Pd8SbI in P-4
functional: PBE
volume: 17.7 Å³/atom

Si$_{2}$GeN$_{4}$(010) in #11, 7.4 Å film
functional: SCAN
remark: doubtful: it includes the strain energy of another functional's geometry
surface energy: 2.74 J/m2

NiPdGeSi in #26
functional: PET-OMat-S (machine-learned potential)
bulk modulus: 140 GPa

CaSrAsI in #25, neutral calcium vacancy defect, 32-atom cell
functional: r2SCAN
largest shift of a host atom: 2.508 Å

3R-MoS2 in R3m, sheet, 3 layers
functional: PBE+D3(BJ)
remark: doubtful
ionization potential: 5.34 eV
observed: MoS2 (2H monolayer, P63/mmc): ionisation energy = 6.02 eV (monolayer, UPS)

BeZnSe2 in P3m1, (11-20) surface, 7.7 Å film
functional: HSE06@PBE
electron affinity: 2.95 eV

Si2Ge2H, sheet, with Cl for the outermost H
functional: HSE06@PBE
electron affinity: 5.02 eV

Ba$_{3}$P$_{4}$ in #9, neutral hydrogen in an interstitial position, 28-atom cell, P-rich
functional: r2SCAN
formation energy: 0.75 eV

MoWTe$_{4}$ in #12, 2D slab, 2 layers
functional: HSE06@PBE
calculated smallest direct gap: 1.470 eV

vanadium aluminium carbide MAX phase, aluminum-site gallium, 1 in 8
functional: SCAN
remark: doubtful: it includes the strain energy of another functional's geometry
substitution energy: -0.01 eV

AuCuSn2 in P-3m1, (10-10) surface, 3.7 Å film
functional: PBEsol
density of states within about 0.2 eV of the Fermi level: 0.535 states/eV per atom

Ga$_{3}$P$_{2}$As in #119
functional: HSE06@PBE
calculated smallest direct gap: 2.168 eV

MnLaSi$_{2}$ in #63
functional: PBEsol
volume: 17.9 Å³/atom
observed: volume = 18.86 Å³/atom (293 K, diffraction)

Pb3S2Se in P-3m1
functional: TPSS
remark: doubtful: it includes the strain energy of another functional's geometry
formation energy: -0.58 eV/atom

B3 magnesium telluride, magnesium-site antimony, 12.5% Sb
functional: PBE
lattice constant a: 6.591 Å
mean distance from the doped site to its 4 nearest neighbours: 3.064 Å
change in volume per atom: 3.898 %

elemental phosphorus, substitutional antimony impurity in a sheet, 3.12% Sb
functional: PBEsol
remark: doubtful
electron affinity: 4.40 eV

BiMg in #187, bismuth-site indium, under +1% of biaxial strain in the (0001) plane, 1 in 18
functional: PBE
density of states within about 0.4 eV of the Fermi level: 0.503 states/eV per atom

FeSi-type chromium monosilicide
functional: LDA
magnetic moment: 0.00 μB/atom

Sb2Te3 in R-3m, sheet, 3 layers
functional: PET-MAD-S 1.6+D3(BJ) (machine-learned potential)
cleavage energy: 0.37 J/m2

NiTi$_{3}$O$_{6}$ in #146
functional: PBE
lattice constant a: 5.053 Å
lattice constant c: 14.17 Å

WSeTe in #186, 2D slab, 2 layers
functional: HSE06
remark: doubtful
ionization potential: 4.31 eV

SiGe$_{5}$N$_{8}$ in #6, neutral silicon antisite on the germanium site (site 1 of 5), 28-atom cell
functional: PBEsol
mean outward shift of the defect site's first shell of neighbours: -0.080 Å
largest shift of a host atom: 0.087 Å

MoSSe in #187, neutral selenium vacancy defect, 24-atom cell
functional: r2SCAN+rVV10
mean outward shift of the defect site's first shell of neighbours: -0.050 Å
largest shift of a host atom: 0.061 Å

Sn$_{2}$Li$_{7}$(110) in #65, 11.9 Å film
functional: RPBE
work function: 3.65 eV

platinum(IV) selenide, 2D slab
functional: HSE06
ionization potential: 6.18 eV

FeKCl$_{3}$(001) in #62, 14.2 Å film
functional: LDA
remark: doubtful: it includes the strain energy of another functional's geometry
surface energy: 0.36 J/m2

NbScS$_{4}$ in #10, 2D slab, 1 layer
functional: PET-MAD-S 1.6 (machine-learned potential)
remark: doubtful: it includes the strain energy of another functional's geometry
formation energy: -1.47 eV/atom

cadmium selenate in #31
functional: LDA
calculated band gap: 1.79 eV

HgCdTe$_{2}$ in #156, mercury-site zinc, 1 in 9
functional: r2SCAN
calculated widest gap near the Fermi level: 0.278 eV
calculated gap between filled and empty levels: 0.278 eV

hafnium monocarbide in #186
functional: PBEsol
calculated band gap: 0.00 eV

Ag$_{3}$Li in #194, neutral lithium vacancy defect, 24-atom cell, Ag-rich
functional: PET-OMat-S (machine-learned potential)
formation energy: 0.76 eV

2H-carborundum in #186, neutral silicon vacancy defect, 48-atom cell, Si-rich
functional: r2SCAN
remark: doubtful: the cell isn't fully relaxed
formation energy: 7.74 eV